DFT results

PBEsol gives Al2 Ga1 In1 O6 (space group Cm) ((010) in-plane biaxial strain of -3%) (remark: without LO-TO splitting) an ω_max(Γ) of 820 cm^-1.
PET-MAD-S 1.6 (machine-learned potential) predicts that C1 Cd2 K4 S2 (space group P4/mmm) (remark: without LO-TO splitting) has an ω_max(Γ) of 249 cm^-1.
PET-OMat-S+D3(BJ) (machine-learned potential) gives a sheet of ZrS2 (-1.5% biaxial strain in its plane) (remark: without LO-TO splitting) an ω_max(Γ) of 373 cm^-1.
PBEsol gives SnGe3 (space group P63mc) (-1% biaxial strain in the (0001) plane) (remark: without LO-TO splitting) an ω_max(Γ) of 261 cm^-1.
PET-MAD-S 1.6 (machine-learned potential) gives alpha-titanium ((0001) in-plane biaxial strain of +2.4%) (remark: without LO-TO splitting) an ω_max(Γ) of 199 cm^-1.
PBEsol+D3(BJ) gives Sb2STe2 (space group R3m) (at 6 GPa) (remark: without LO-TO splitting) an ω_max(Γ) of 230 cm^-1.
PET-OMat-S+D3(BJ) (machine-learned potential) gives InB5N6 (space group P-62m) (remark: without LO-TO splitting) an ω_max(Γ) of 1532 cm^-1.
PBEsol predicts that zirconium dioxide (ZrO2) (space group Pca21) ((001) in-plane biaxial strain of -1%) (remark: without LO-TO splitting) has an ω_max(Γ) of 726 cm^-1. In the lab, unstrained ZrO2 (monoclinic, P21/c) shows a highest zone-centre phonon of 753 cm⁻¹ (powder, Raman spectroscopy).
PBE gives ZrHfO4 (space group P-4m2) (at 6 GPa) (remark: without LO-TO splitting) an ω_max(Γ) of 659 cm^-1.
PBEsol gives GaAl (space group R-3m) (remark: doubtful: the k-mesh, or the interpolation on it, may be too coarse; without LO-TO splitting) an ω_max(Γ) of 264 cm^-1.
MACE-MPA-0 (machine-learned potential) gives gallium(III) phosphide (GaP) ((001)-plane biaxial strain: +2.4%, cell clamped out of plane) (remark: without LO-TO splitting) an ω_max(Γ) of 313 cm^-1. Measurements on unstrained GaP (F-43m) find a highest zone-centre phonon of 366 cm⁻¹ (300 K, infrared reflectivity).
MACE-MPA-0 (machine-learned potential) predicts that 4H-silicon carbide (space group P63mc) (+2% uniaxial deformation along [11-20], cell otherwise fixed) (remark: without LO-TO splitting) has an ω_max(Γ) of 866 cm^-1. As measured, unstrained SiC (3-layer polytype, F-43m) has a highest zone-centre phonon of 795 cm⁻¹ (Raman).
GFN1-xTB (tight binding) gives Ga5P4As (space group R3m) (remark: without LO-TO splitting) an ω_max(Γ) of 340 cm^-1.
PBE predicts that Bi1 Nb1 (space group I41md) ((001)-plane biaxial strain: +1.6%, cell clamped out of plane) (remark: without LO-TO splitting) has an ω_max(Γ) of 187 cm^-1.
PET-OMat-S (machine-learned potential) gives Al1 La1 Si1 (space group I41md) ((001)-plane biaxial strain: +2%, cell clamped out of plane) (remark: without LO-TO splitting) an ω_max(Γ) of 395 cm^-1. Experiment gives unstrained Al1 La1 Si1 (body-centered tetragonal, LaPtGe-type, I41md) a highest zone-centre phonon of 422 cm⁻¹ (single crystal, 300 K, polarized Raman spectroscopy).
r²SCAN predicts that ordered Sc0.8Ga0.2N (space group C2/m) (remark: without LO-TO splitting) has an ω_max(Γ) of 636 cm^-1.
PBEsol gives dreyerite (BVO) (remark: without LO-TO splitting) an ω_max(Γ) of 862 cm^-1. Measurements on BiVO4 (I41/amd) find a highest zone-centre phonon of 858 cm⁻¹ (Raman).
PBE gives ordered ZnS0.5Te0.5 (space group R3m) (+2.25% strain applied along the [0001] axis) (remark: without LO-TO splitting) an ω_max(Γ) of 270 cm^-1.
GFN1-xTB (tight binding) gives As1 In6 P4 Sb1 (space group Cm) (remark: without LO-TO splitting) an ω_max(Γ) of 339 cm^-1.
PET-OMAD-S (machine-learned potential) gives TaP (space group I41md) (+2.25% shear strain between [100] and [001]) (remark: without LO-TO splitting) an ω_max(Γ) of 397 cm^-1. When unstrained TaP (non-centrosymmetric body-centred tetragonal (NbAs type), I41md) is measured, the highest zone-centre phonon is 410.9 cm⁻¹ (single crystal, 300 K, polarized micro-Raman).
EAM (force field) predicts that ordered W0.5Mo0.5 (space group Cmme) (remark: without LO-TO splitting) has an ω_max(Γ) of 271 cm^-1.
PET-OMat-S (machine-learned potential) gives Fe1 Ir2 Ni1 (space group P4/mmm) (remark: not the ground state; without LO-TO splitting) an ω_max(Γ) of 240 cm^-1.
PBEsol predicts that Ga (space group Cmce) (+1.2% biaxial strain in the (100) plane) (remark: without LO-TO splitting) has an ω_max(Γ) of 229 cm^-1. Experiment gives unstrained Ga (Cmce) a highest zone-centre phonon of 246 cm⁻¹ (Raman scattering).
PBEsol gives As3 Ga2 In1 (space group P3m1) ((10-10)-plane biaxial strain: +1.6%, cell clamped out of plane) (remark: without LO-TO splitting) an ω_max(Γ) of 244 cm^-1.
PET-MAD-S 1.6 (machine-learned potential) predicts that C1 N3 Ti2 V2 (space group Pmm2) (remark: without LO-TO splitting) has an ω_max(Γ) of 646 cm^-1.
GFN1-xTB (tight binding) predicts that C3 N1 Ti4 (space group Pm-3m) (+3% strain applied along the [001] axis) (remark: without LO-TO splitting) has an ω_max(Γ) of 553 cm^-1.
Tersoff (force field) predicts that 2H-gallium(III) arsenide ((10-10) in-plane biaxial strain of -1%) (remark: without LO-TO splitting) has an ω_max(Γ) of 355 cm^-1. In experiments on GaAs (P63mc), the highest zone-centre phonon is 267 cm⁻¹ (nanostructure, Raman scattering at room temperature).
PET-OMat-S (machine-learned potential) predicts that O3 Ti1 Y1 (space group Pm-3m) (remark: without LO-TO splitting) has an ω_max(Γ) of 676 cm^-1. As measured, O3 Ti1 Y1 (Pnma) has a highest zone-centre phonon of 650 cm⁻¹ (single crystal, 80 K, polarized Raman scattering).
r²SCAN gives Cd2 Hg2 S3 Se1 (space group P3m1) (remark: without LO-TO splitting) an ω_max(Γ) of 287 cm^-1.
PET-OMAD-S (machine-learned potential) gives Pb1 Si5 (space group P2/m) (remark: without LO-TO splitting) an ω_max(Γ) of 479 cm^-1.
PET-OMat-S (machine-learned potential) predicts that Ti2ZnSn (space group Pmmm) (remark: without LO-TO splitting) has an ω_max(Γ) of 243 cm^-1.
rev-vdW-DF2 gives ordered Hg0.5Zn0.5Te (space group R3m) ((0001) in-plane biaxial strain of +1%) (remark: without LO-TO splitting) an ω_max(Γ) of 167 cm^-1.